First-principles data

2H-TaS2 / DFT-LDA (remark: doubtful: it includes the strain energy of another functional's geometry) / formation energy -1.22 eV per atom; vs measured: formation enthalpy -354 kJ/mol (powder, Kubaschewski's thermochemical tables)
LaNiSi [I4_1md] / r2SCAN meta-GGA / formation energy -0.74 eV per atom
ordered CdSnAs0.5P1.5 [C2] / DFT-LDA / formation energy -0.06 eV per atom
B1 PbTe / DFT (PBEsol) / formation energy -0.38 eV per atom; vs measured: formation enthalpy -73.2 kJ/mol (B1, 298 K)
ZrSnS4 [P2/m] / rVV10 (remark: doubtful: it includes the strain energy of another functional's geometry) / formation energy -1.03 eV per atom
HfPtS2Se2 [Pm], isolated sheet, 1 layer / rev-vdW-DF2 / formation energy -0.84 eV per atom
HfZr2SnS8 [Cm] / r2SCAN+rVV10 (remark: doubtful: it includes the strain energy of another functional's geometry) / formation energy -1.52 eV per atom
B2 CoAl [Pm-3m] / PET-OMat-S (machine-learned potential) / formation energy -0.61 eV per atom; vs measured: formation enthalpy -108 kJ/mol
ordered HfGe0.5Si0.5O4 [Pm] / DFT (PBEsol) / formation energy -2.84 eV per atom
double perovskite Cs2AgInF6 [Fm-3m] / DFT (PBEsol) / formation energy -2.38 eV per atom
PbSnTe3 [R3m] / PET-OMAD-S (machine-learned potential) / formation energy -0.20 eV per atom
Al2B2P3N [P3m1] / DFT (PBE) / formation energy -0.41 eV per atom
TiC2O6 [C222] / DFT (PBE) / formation energy -1.53 eV per atom
monoclinic Cu2SnS3 / DFT (PBE) / formation energy -0.34 eV per atom; vs measured: formation enthalpy -263.8 kJ/mol (powder, measured enthalpy of 2CuS + SnS reaction)
Zn3SeTe2 [C222] / PET-MAD-S 1.6 (machine-learned potential) / formation energy -0.67 eV per atom
ilmenite-type ZnGeO3 [R-3] / DFT (PBE) / formation energy -1.54 eV per atom